{"compound": "TiS3", "space_group": "P21/m", "system": "Ni substituting for Ti, 1 in 8", "measured": "undoped TiS3 (P21/m): band gap 1.0 eV", "method": "r2SCAN+rVV10", "theoretical largest energy gap near the Fermi level [eV]": 0.366, "theoretical ε(lowest unoccupied) − ε(highest occupied) [eV]": 0.366}
{"compound": "K2CuSb", "space_group": "Cmcm", "method": "HSE06", "shear modulus (VRH average) [GPa]": 8.92, "polycrystalline Young's modulus (Hill) [GPa]": 23.03, "Poisson's ratio νH in the Hill approximation": 0.290, "polycrystalline longitudinal elastic wave velocity vl [km/s]": 3.021, "transverse acoustic velocity vT in polycrystalline form [km/s]": 1.641, "ΘD (elastic) [K]": 169.9}